formula & symmetry & system & measured & functional & remark & result \\
\hline
beta-CuCl & - & - & CuCl (F-43m): shear modulus = 8.9 GPa, Young's modulus = 24.8 GPa & PET-OMat-S (machine-learned potential) & - & shear modulus (Hill average) 10.73 GPa; Young's modulus (Hill average) 30.06 GPa; elastic constant C11 61.74 GPa; elastic constant C12 42.07 GPa; elastic constant C13 43.28 GPa; elastic constant C33 78.27 GPa \\
rhombohedral ordered In0.75Al0.25P & R3m & - & - & PET-OMAD-S (machine-learned potential) & - & volume 24.1 Å³/atom \\
monoclinic Pb2CoVO6 & C2/m & - & - & PBE+U & - & largest spin moment on one atom 3.000 μB \\
rock-salt ScN & Fm-3m & -1.2% uniaxial strain along [110] & ScN (Fm-3m): highest zone-centre phonon = 340.7 cm⁻¹ (film, spectroscopic ellipsometry) & PBEsol & without LO-TO splitting & top optical phonon 324 cm-1 \\
Mn2Co3Ni3 & P-4m2 & - & - & PBE & doubtful & net moment 1.27 μB/atom \\
V2FeAu & P4/mmm & at 12 GPa & - & PET-OMat-S (machine-learned potential) & - & volume 13.1 Å³/atom \\
ordered CrICl0.5Br1.5 & - & ultrathin sheet, +1% biaxial strain in its plane & - & r2SCAN & doubtful & electron affinity 5.08 eV \\
trigonal Te & P3221 & - & - & r2SCAN+rVV10 & - & lowest optical phonon at the zone centre (negative if imaginary) 87.67 cm⁻¹ \\